Computed values

| Formula | Space group | Case | Functional | Remark | Result | experiment |
|---|---|---|---|---|---|---|
| trigonal HgMn3Te4 | P-3m1 | - | PBE | - | electronic density of states near the Fermi level (within about 0.2 eV) 0.475 states/eV per atom; spin polarisation in the vicinity of the Fermi level 33.09 %; maximum local spin moment 3.579 μ_B | - |
| AlFe2O4 spinel | - | ε_biax = +1.5% in the (111) plane | PBEsol | - | magnetization M 1.3 μB per atom | - |
| alpha-Zn3P2 | P42/nmc | - | PBEsol | - | cell volume per atom 18 Å³/atom | volume 18.59 Å³/atom (diffraction) |
| rhombohedral NiSi4Ti | R-3m | - | MACE-MPA-0 (machine-learned potential) | without LO-TO splitting | highest optical phonon frequency at Γ 367 1/cm | - |
| orthorhombic MgPb2S2Se | Immm | - | PBE | - | lattice constant a 4.070 angstrom; unit-cell edge length b 5.889 angstrom; c lattice constant 12.50 angstrom; ρ 6.450 g/cm3; nearest-neighbor distance averaged over all atoms 2.828 angstrom; smallest first-neighbour distance of magnesium 2.692 angstrom | - |
| In2GaPAs2 | P3m1 | - | PBE | - | lowest optical-branch frequency at the BZ center (negative for an imaginary mode) 30.44 1/cm | - |
| Fe3Co2Ni | P-3m1 | - | MACE-MPA-0 (machine-learned potential) | - | G_Hill 77.85 GPa; E_VRH 205.6 GPa; second-order elastic constant C11 337.4 GPa; second-order elastic constant C12 134.2 GPa; second-order elastic constant C13 99.50 GPa; second-order elastic constant C33 377.6 GPa | - |
| bismuth sulphide (Bi2S3) | - | 2D form, fixed Bi2Se3 cell | r2SCAN+D3(BJ) | - | VBM depth below vacuum 6.1 eV | - |
| trigonal AlInN2 | P3m1 | - | PBE | doubtful | static εr 11 | - |
| KCo3Al8O17 | R3m | - | PBE+U | - | lattice constant a 5.645 angstrom; c lattice constant 34.41 angstrom | - |
| hexagonal aluminium nitride (AlN) | P6_3/mmc | uniaxial [11-20] strain of -0.75% | PBE | - | lowest optical-branch frequency at the BZ center (negative for an imaginary mode) 180.3 1/cm | - |
| La2AgPb | P4/mmm | at 6 GPa | PBEsol | - | cell volume per atom 26 Å³/atom | - |
| rhombohedral N7Ti4V2Zr | R3m | ε_biax = +2% in the (0001) plane | PBE | - | cell volume per atom 10 Å³/atom | - |
| Y2Sc2AlN5 | R-3m | - | MACE-MPA-0+D3(BJ) (machine-learned potential) | - | formation energy from the elements -1.8 eV atom⁻¹ | - |
| orthorhombic Ge2Pd2Ru3Si3 | Cmmm | - | PBEsol | - | electronic density of states near the Fermi level (within about 0.2 eV) 0.315 states/eV per atom; G_Hill 62.03 GPa; E_VRH 170.0 GPa; VRH Poisson's ratio 0.370; polycrystalline longitudinal elastic wave velocity vl 5.707 km s⁻¹; transverse sound velocity vt of the polycrystalline aggregate 2.589 km s⁻¹ | - |
| trigonal Bi3GeScSe7 | P3m1 | +3.6% shear, axes [0001] and [11-20] | rev-vdW-DF2 | - | elastic strain energy 1.808 meV/atom; tangential stress 0.593 GPa | - |